compound & space group & measured & method & result \\
\hline
Lu2TaO6H & Pc, no. 7 & - & HSE06 & E_form -3.07 eV atom⁻¹ \\
ReVO6 & P1, no. 1 & - & r²SCAN+rVV10 & elastic shear modulus 48 GPa \\
Ba2CdAs2 & Cmc21 & volume = 32.18 Å³/atom (150 K, diffraction) & r2SCAN & volume per atom 32.9 Å³/atom \\
Bi2CaO6 & P-31m, no. 162 & - & PBE & E_form -1.33 eV atom⁻¹ \\